First-principles data

- RbBiO3 (Pm-3m), start: PBEsol: G0W0@PBEsol quasiparticle weight Z at the Fermi level by G0W0 from PBEsol 0.5, narrowing of the bands at the Fermi level by G0W0 from PBEsol -10 %, occupied bandwidth by G0W0 from PBEsol 11.68 eV
- cobalt sulfoantimonide (#61), temperature: 900, bands: hse06, carriers: electrons, doping: 19: perturbation theory (r2SCAN) electronic permittivity, as AMSET was given it 21.0
- MgZnTiGeN$_{4}$ (#82): r²SCAN bulk modulus 167 GPa
- ordered Zr$_{0.75}$Ti$_{0.25}$N (#164): r²SCAN product of λ and the phonons' mean square energy in r2SCAN, with any correction for spin-orbit coupling 427 meV², logarithmic mean energy of the phonons that couple in r2SCAN, with any correction for spin-orbit coupling 32.7 meV
- CsKHgGe (#40): r2SCAN+rVV10 volume 36.5 Å³/atom
- BiIn$_{2}$Se$_{4}$ (#74): r2SCAN+rVV10 volume 29.2 Å³/atom
- V$_{2}$TcC (#166), spin-orbit: if heavy: isotropic Eliashberg theory in r2SCAN superconducting temperature by isotropic Eliashberg theory 4.7 K
- Cu$_{2}$ZnSiSe$_{2}$S$_{2}$ (#5): strained cells' levels (r2SCAN, without spin-orbit coupling) holes' deformation potential 1.6 eV
- trifluoroamine oxide (#205): r2SCAN+rVV10 volume 12.3 Å³/atom
- CaSnSe$_{2}$ (#141): r2SCANh calculated least direct gap 1.11 eV, density 4.89 g/cm³, energy above competing phases 47 meV/atom
- LiYSn$_{3}$Te$_{5}$ (#160): HSE06+D3 formation energy -0.78 eV/atom
- Sr$_{4}$La$_{4}$Al$_{5}$TaSi$_{2}$O$_{24}$ (#111): r²SCAN net magnetic moment 0.00 μB/atom
- Nb$_{2}$Ge (#64): anisotropic Eliashberg theory in r2SCAN superconducting temperature by anisotropic Eliashberg theory in r2SCAN 6.9 K; vs expt.: Nb2Ge (phase not stated): superconducting temperature = 1.9 K
- ZnAl$_{6}$Si$_{2}$ (#12), spin-orbit: if heavy: anisotropic Eliashberg theory in r2SCAN superconducting temperature by anisotropic Eliashberg theory in r2SCAN, with any correction for spin-orbit coupling 6.2 K
- In3SnO6 (Cmc21): r²SCAN volume 12.9 Å³/atom
- ZrTeSe$_{2}$ (#31): r2SCAN+rVV10 density 6.01 g/cm³, energy above competing phases 48 meV/atom, cohesive energy 4.60 eV/atom
- BaSrHgSn (#216): HSE calculated least direct gap 0.70 eV
- K12MoO6 (R-3): r²SCAN width of the clear window above the lowest plasmon 1.38 eV, width of the hyperbolic range of photon energy 0.00 eV, chroma C* 72, lightness L* 58, redness a* 12, yellowness b* 71
- KCaBr$_{5}$ (#62): HSEsol volume 37.9 Å³/atom
- Sr$_{2}$Ga$_{2}$O$_{5}$ (#61): r2SCANh electronic permittivity 3.23, lowest optical vibration at Γ 54 cm⁻¹, highest vibration at Γ, with the longitudinal shift 769 cm⁻¹
- K$_{2}$Na$_{2}$ZnAs$_{2}$ (#166): r2SCAN+rVV10 bulk modulus 19 GPa
- Sr$_{3}$SnI$_{2}$ (#70): Boltzmann equation in r2SCAN+rVV10 share of the lattice thermal conductivity that is tunnelling between modes at 300 K by the Boltzmann equation in r2SCAN 25.05 %, ratio of the best direction's lattice thermal conductivity to the worst's at 300 K by the Boltzmann equation in r2SCAN 1.06, lattice thermal conductivity in its worst direction at 300 K by the Boltzmann equation in r2SCAN 0.55 W/(m K), mean width of the phonons, as a share of their frequency, at 300 K by the Boltzmann equation in r2SCAN 4.06 %, mean lattice thermal conductivity at 300 K by the Boltzmann equation in r2SCAN 0.57 W/(m K)
- Mn2InO5 (Pbam): r2SCAN+U bulk modulus 159 GPa
- magnesium indium telluride (#82): r2SCAN+rVV10 density 5.15 g/cm³, energy above competing phases -11 meV/atom, cohesive energy 3.05 eV/atom; vs expt.: MgIn2Te4 (β-Cu2HgI4 type, I-42m): density = 5.39 g/cm³
- Ba(IO$_{3}$)$_{2}$·H$_{2}$O (#2): r2SCAN+rVV10 volume 14.5 Å³/atom; vs expt.: volume = 14.71 Å³/atom (diffraction)
- Sr$_{2}$AuP (#225): HSE formation energy -0.92 eV/atom
- Sm$_{2}$BiTe (#166): r²SCAN (remark: 4f moments left out) net magnetic moment 0.00 μB/atom
- PtSiS (#198), temperature: 300: Boltzmann equation in the hybrid HSE06 mean lattice thermal conductivity at 300 K by the Boltzmann equation in HSE06 46.90 W/(m K), lattice thermal conductivity in its worst direction at 300 K by the Boltzmann equation in HSE06 46.90 W/(m K), ratio of the best direction's lattice thermal conductivity to the worst's at 300 K by the Boltzmann equation in HSE06 1.00, mean width of the phonons, as a share of their frequency, at 300 K by the Boltzmann equation in HSE06 0.20 %, share of the lattice thermal conductivity that is tunnelling between modes at 300 K by the Boltzmann equation in HSE06 0.12 %
- Cs$_{2}$PbGe (#112), (001) face: r²SCAN surface energy 0.20 J/m2
- SrTa$_{4}$O$_{8}$ (#25): r²SCAN density 9.59 g/cm³, energy above competing phases 22 meV/atom, cohesive energy 7.27 eV/atom, states at Fermi level 0.13 per eV per atom
- MnCo$_{3}$ (#65): GGA-PBEsol mean spin polarisation of a current that phonons alone scatter 78 %, largest spin polarisation along any direction of a current that phonons alone scatter 82 %, size of the mean spin polarisation of a current that phonons alone scatter 78 %, phonon-limited resistivity at 300 K along the best direction 18.65 μΩ cm
- FeIr (Pm-3m): r²SCAN density 15.43 g/cm³, energy above competing phases -68 meV/atom, cohesive energy 6.08 eV/atom, states at Fermi level 0.24 per eV per atom